C26H26Br2N2S3 (P-1): theory against experiment

Volume
- calculated, PET-MAD-S 1.6+D3(BJ) (machine-learned potential): 10.82 Å³/atom
- calculated, rVV10: 10.56 Å³/atom
- measured: 11.26 Å³/atom (298 K, diffraction)